DFT results

crystal & space group & system & functional & remark & calculated smallest direct gap [eV] & measured \\
\hline
SiI$_{3}$ (hexaiododisilane) & C2/m & - & r2SCAN+D3(BJ) & - & 3.114 & - \\
ordered SnSe$_{0.5}$Te$_{0.5}$ & - & sheet, +2% biaxial strain in its plane & HSE06@PBE & - & 1.213 & - \\
TaSbO5 & Pm & at 12 GPa & rSCAN & - & 4.155 & - \\
ZrSiO$_{4}$ (zirconium orthosilicate) & P2/c & - & HSE06@PBE & - & 5.848 & - \\
ScNbO$_{4}$ (scandium niobate) & Cmmm & +3.6% shear strain between [100] and [001] & HSEsol & - & 3.583 & unstrained ScNbO4 (monoclinic wolframite-type, P2/c): band gap = 4.8 eV (powder, UV-vis diffuse reflectance) \\
ordered Mg$_{0.5}$Zn$_{0.5}$O & P3m1 & +3.6% biaxial strain in the (0001) plane, other dimensions held & r²SCAN & - & 1.918 & Mg0.5Zn0.5O (alloy, P63mc): band gap = 4.5 eV (film) \\
KScO2 & R-3m & -0.8% biaxial strain in the (0001) plane & r²SCAN & - & 4.661 & - \\
TiZrSr$_{2}$O$_{6}$ & I4/m & at 6 GPa & HSE & - & 4.428 & - \\
Zn$_{2}$MgO$_{3}$ & Imm2 & -2% uniaxial strain along [010] & GGA-PBE & - & 1.432 & Zn2MgO3 (alloy, P63mc): band gap = 3.99 eV (film, optical transmission) \\
Al$_{2}$ScGa$_{3}$N$_{6}$ & P31m & - & HSE & - & 4.103 & - \\
ordered Ge$_{0.25}$Si$_{0.75}$O$_{2}$ & C2/m & - & HSE06@PBE & - & 5.760 & - \\
NbLiO$_{2}$S & Cc & +2.25% biaxial strain in the (001) plane, other dimensions held & GGA-PBEsol & - & 0.869 & - \\
BP (boron phosphide) & - & sheet & HSE06@PBE & - & 1.374 & - \\
ordered Zr$_{0.5}$Ti$_{0.5}$Cl$_{4}$ & P2 & - & PBE0 & - & 4.541 & - \\
ordered RuGe$_{0.25}$Si$_{0.75}$ & R3 & - & GW (G0W0 from PBE) & - & 0.435 & - \\
Sn$_{2}$ZnCdCu$_{4}$S$_{8}$ & P$\bar{4}$2m & +0.5% biaxial strain in the (001) plane & HSE & - & 1.103 & - \\
spinel Rh$_{2}$MgO$_{4}$ & Fd$\bar{3}$m & - & GGA-PBE & - & 1.155 & - \\
ClF3 & Cmc21 & - & GW (G0W0 from PBE) & - & 6.325 & - \\
NaC (sodium carbide) & I4$_{1}$/acd & - & PBE+D4 & - & 3.552 & - \\
ordered Mg$_{0.5}$Cd$_{0.5}$Te & P3m1 & at 4 GPa & HSE06@PBE & - & 2.423 & - \\
Ti$_{2}$SiO$_{6}$ & C222 & - & HSE & - & 5.265 & - \\
LiOH (lithium hydroxide) & R3m & -3% uniaxial strain along [0001] & HSE03 & - & 6.507 & - \\
ReMo$_{2}$TaS$_{8}$ & Pmm2 & -1.5% biaxial strain in the (010) plane & HSE & - & 2.025 & - \\
Hf$_{2}$PbBaO$_{6}$ & P4/mmm & -0.8% biaxial strain in the (001) plane & vdW-DF & - & 3.813 & - \\
wurtzite indium(III) phosphide & P6$_{3}$mc & +1.5% uniaxial strain along [0001] & GW (G0W0 from LDA) & - & 0.918 & InP (P63mc): band gap = 1.42 eV (nanostructure, 300 K, photoluminescence) \\
FeSi-type ruthenium monosilicide & P2$_{1}$3 & - & HSEsol & doubtful: the step to a band edge, which was taken from another method's bands, may not hold here & 0.709 & band gap = 0.31 eV (activated resistivity) \\
monoclinic potassium hexabromostannate & - & -0.5% biaxial strain in the (001) plane & GGA-PBEsol & - & 1.711 & - \\
tetragonal ruthenium sesquisilicide & - & -3% uniaxial strain along [001] & GGA-PBEsol & - & 0.240 & unstrained Ru2Si3 (high-temperature, P-4c2): band gap = 0.44 eV (thermal gap) \\
B-niobia & - & - & PBE0@PBE & - & 5.405 & Nb2O5 (orthorhombic T-phase, Pbam): band gap = 3.42 eV (powder, UV-vis spectroscopy) \\
H$_{2}$TeO$_{4}$ (metatelluric acid) & P2$_{1}$2$_{1}$2$_{1}$ & -1.5% biaxial strain in the (001) plane & rev-vdW-DF2 & - & 1.618 & - \\
Ge3N4 & P31c & - & HSE06@PBE & - & 3.736 & - \\
GaF$_{3}$ (gallium trifluoride) & R$\bar{3}$c & - & HSE06@PBE & - & 6.865 & band gap = 9.8 eV \\